Computed values

Calculations on Mg3ZnO4 in No. 123 with PBEsol yield an atomic volume of 9.5 Å3/atom.
Calculations on RuCo in No. 156 (+1% (0001) biaxial strain) with PBEsol yield a net magnetization of 0.55 μB/atom.
With HSE06@PBE, we obtain for In8N7As in No. 146 (remark: doubtful: the step to a band edge, which was taken from another method's bands, may not hold here) a computed band gap of 0.24 eV.
Calculations on TiSn2S6 in P-3m1 (-1.2% biaxial strain in the (0001) plane) with LDA yield an electron effective mass of 0.77 mₑ.
With PBE, we obtain for La3Mn8B6 in No. 69 a net magnetization of 0.82 μB/atom.
Calculations on Fe3Ni2In8 in No. 121 with PBE yield an a-axis lattice constant of 9.954 Å and a lattice constant c of 9.997 Å.
With LDA, we obtain for MoO3 in No. 40 (using the CrO3 cell parameters) (remark: doubtful) an electron effective mass of 4.46 mₑ.
With revPBE+D3, we obtain for fluorite-type HgF2 a bulk modulus B of 119 GPa. Measurements on it find a bulk modulus of 94.4 GPa (powder, high-pressure X-ray diffraction).